Q: What does hybrid DFT (HSE06) give for pyrite-type silicon diphosphide (Pa-3, #205) (r²SCAN-relaxed geometry)?
A: The calculated bandgap energy is 0.0 eV.
When SiP2 (Pnma) is measured, the optical gap is 2.06 eV (5.5 K, A-exciton photoluminescence).